Q: What does DFT (PBE) give for purple plague (AuAl2) [Fm-3m] (at 1.5 GPa)?
A: The atomic volume is 18 Å3/atom.
Experimentally, AuAl2 (Fm-3m) at ambient pressure has a volume of 18.00 Å³/atom (diffraction).

Q: What does PW91 give for L12 AuCu3 (P = 4 GPa)?
A: The atomic volume is 13 Å3/atom.
Measurements on AuCu3 (Pm-3m) at ambient pressure find a volume of 13.08 Å³/atom (diffraction).

Task: estimate the MACE-MPA-0 (machine-learned potential) result for Sn4ZnTe5 [I4/mmm, no. 139].
Answer: atomic volume 31 Å3/atom

Task: estimate the r2SCAN meta-GGA result for Ga2BP3 [Imm2, no. 44] (P = 20 GPa).
Answer: atomic volume 15 Å3/atom